Q: What does vdW-DF2 give for WVO4 (tungsten vanadium oxide) (Cmmm) (magnetic moments reversed on every other (010) plane)?
A: The magnetization M is 0.00 Bohr magnetons per atom.

Task: estimate the r²SCAN result for SrCaTi2O6 (strontium calcium titanium oxide) (Cmmm) ((001) biaxial strain, ε = +2%).
Answer: atomic volume 11.9 A^3/atom

Task: estimate the GGA-PBEsol result for GeSi3 (Cm) (remark: doubtful).
Answer: effective mass of electrons 0.27 m_e

Q: What does GGA-PBE give for the Pt-Cu compound PtCu2 (P-3m1)?
A: The DOS within ~0.2 eV of EF is 0.373 states/eV per atom and the mean magnitude of the group velocity on the Fermi surface is 7.952 10⁵ m/s.

Q: What does GGA-PBEsol give for Ba2NiMoS6 (barium nickel molybdenum sulfide) (Fm-3m)?
A: The ρ_calc is 5.021 g/cc, the mean nearest-neighbour (NN) spacing is 2.516 Å, the cell length a is 9.369 Å and the average nearest-neighbor distance at the 2-coordinate S site is 2.342 Å.

Q: What does PBE+rVV10L give for WReSe4 (Pm)?
A: The DOS within ~0.4 eV of EF is 0.308 states/eV per atom.

Q: What does MACE-MPA-0 (machine-learned potential) give for In3GaP4 (indium gallium phosphide) (Pmm2)?
A: The Voigt–Reuss–Hill shear modulus is 31.22 GPa, the E_Hill is 81.59 GPa, the ν (Hill average) is 0.306, the hardness (Vickers, empirical estimate) is 4.715 GPa, the speed of sound (longitudinal, polycrystalline) is 5.028 km s⁻¹ and the polycrystalline shear wave velocity is 2.656 km s⁻¹.

As measured, NaNbO3 (Pbcm) has a volume of 11.88 Å³/atom (diffraction).
Q: What does SevenNet-0 (machine-learned potential) give for tetragonal NaNbO3 (P4/mbm)?
A: The atomic volume is 12.5 A^3/atom.

Q: What does HSE06@PBE give for BeCdSi2P4 (I-4) (pressurized to 8 GPa)?
A: The calculated Eg^dir is 1.940 eV.

Task: estimate the LDA result for SnTiTe4 (tin titanium telluride) (P-3m1) (pressurized to 1.5 GPa).
Answer: DOS within ~0.2 eV of EF 0.537 states/eV per atom

Task: estimate the r²SCAN result for the Fe-Co-Ni compound FeCoNi (P3m1) (sheared by +1.2% between the [0001] and [1-100] axes).
Answer: DOS within ~0.2 eV of EF 0.942 states/eV per atom, mean magnitude of the group velocity on the Fermi surface 3.107 10⁵ m/s, spin polarization near EF -71.32 % and highest spin magnetic moment among all atomic sites 2.890 μ_B

Task: estimate the PBE+D3 result for LiZn (R-3m).
Answer: DOS within ~0.2 eV of EF 0.318 states/eV per atom

Q: What does MS2 give for CdSnO2 (cadmium tin oxide) (P4mm) (remark: doubtful: it includes the strain energy of another functional's geometry)?
A: The ΔEf is -0.97 eV per atom.

Task: estimate the GGA-PBE result for the Ba-Ni-Zn compound BaNiZn (Pnma).
Answer: calculated Eg sampled on the k-grid (possibly larger than the full-zone gap, set to 0 when less than 0.1 eV) 0.00 eV

Task: estimate the GGA-PBE result for CuZn3O4 (copper zinc oxide) (Cm).
Answer: magnetization M 0.12 Bohr magnetons per atom

Q: What does GGA-PBE give for TiMo7 (P2/m)?
A: The atomic volume is 15.8 A^3/atom.

Q: What does HSE06 give for LaYSc2O6 (lanthanum yttrium scandium oxide) (Cm) (uniaxial strain ε = +0.75% along [100])?
A: The calculated band gap is 4.81 eV.

Q: What does GGA-PBE give for HfZrSi2 (hafnium zirconium silicide) (Pmc21) ((010)-plane biaxial strain: +1.6%, cell clamped out of plane)?
A: The mean nearest-neighbour (NN) spacing is 2.625 Å, the smallest first-neighbour distance of hafnium is 2.748 Å and the d_max from Hf to its first coordination shell is 2.941 Å.

Task: estimate the GGA-PBEsol result for MoNi (R-3m).
Answer: ρ_calc 9.853 g/cc, mean nearest-neighbour (NN) spacing 2.640 Å, cell length a 2.640 Å, lattice constant c 12.96 Å and average nearest-neighbor distance at the 12-coordinate Ni site 2.641 Å

Task: estimate the PBE0@PBE result for Si3CO8 (C2) (-1.5% biaxial strain in the (001) plane).
Answer: calculated band gap 8.74 eV

Task: estimate the PET-OMat-S (machine-learned potential) result for Ba2Fe2OS2F2 (I4/mmm) (-3.6% strain along the [001] axis, no transverse cell relaxation).
Answer: strain energy per atom 6.696 meV/atom and σ (uniaxial, tension positive) -3.248 GPa

Q: What does GGA-PBE give for YSi2TaO8 (I-4m2) (-2% uniaxial strain along [100])?
A: The strain energy per atom is 5.230 meV/atom and the σ (uniaxial, tension positive) is -7.266 GPa.

Task: estimate the PET-OMat-S (machine-learned potential) result for Ga3As2Sb (Cm) (uniaxial strain ε = +1.6% along [001]).
Answer: atomic volume 26.1 A^3/atom

Q: What does Stillinger-Weber (force field) give for CdZnSe2 (cadmium zinc selenide) (P3m1)?
A: The bulk modulus K is 60 GPa.

Q: What does rSCAN give for the Nb-Ni-In compound NbNi9In2 (P4/mmm)?
A: The calculated band gap is 0.00 eV.

Q: What does PET-OMat-S (machine-learned potential) give for CaTi4S8 (calcium titanium sulfide) (R-3m) (uniaxial strain ε = -1% along [11-20])?
A: The atomic volume is 21.2 A^3/atom.

Task: estimate the optB88-vdW result for MoReTe4 (molybdenum rhenium telluride) (P-6m2) (remark: doubtful: it includes the strain energy of another functional's geometry).
Answer: ΔEf 0.10 eV per atom

Task: estimate the PW91 result for orthorhombic indium monosulfide ((001) biaxial strain, ε = -2.25%) (remark: doubtful: it includes the strain energy of another functional's geometry).
Answer: strain energy per atom 25.36 meV/atom

Q: What does vdW-DF-cx give for PbSi3C2Ge2 (P3m1)?
A: The atomic volume is 16.6 A^3/atom.

Experiment gives NaMgF3 (Pnma) a formation enthalpy of -1702 kJ/mol (powder, 298 K, precipitation calorimetry).
Q: What does GGA-PBE give for neighborite (sodium magnesium fluoride) (remark: doubtful: it includes the strain energy of another functional's geometry)?
A: The ΔEf is -3.21 eV per atom.

Q: What does PET-OMat-S (machine-learned potential) give for ZrSi5C6 (P3m1)?
A: The atomic volume is 11.4 A^3/atom.

Q: What does TPSS give for Sr2ZrSnO6 (P4/mbm) (remark: doubtful: it includes the strain energy of another functional's geometry)?
A: The ΔEf is -2.84 eV per atom.